AgCrP2S6 (P2/c): calculated and measured properties

Volume
- calculated, DFT (PBE): 23.87 Å³/atom
- calculated, r2SCAN+rVV10: 20.27 Å³/atom
- calculated, DFT (r2SCAN): 21.41 Å³/atom
- expt.: 20.25 Å³/atom (293 K, diffraction)

Band gap
- calculated, r2SCAN+rVV10: 1.51 eV
- calculated, hybrid DFT (HSE06): 2.23 eV
- calculated, DFT (PBE): 1.37 eV
- calculated, DFT (r2SCAN): 1.58 eV
- expt.: 1.32 eV (optical gap, 300 K, absorption onset from transmission and reflection)

Highest zone-center phonon (calculated without LO-TO splitting)
- calculated, r2SCAN+rVV10: 659 cm⁻¹
- expt.: 654.3 cm⁻¹ (300 K, Raman scattering)
- expt.: 656.8 cm⁻¹ (Raman scattering)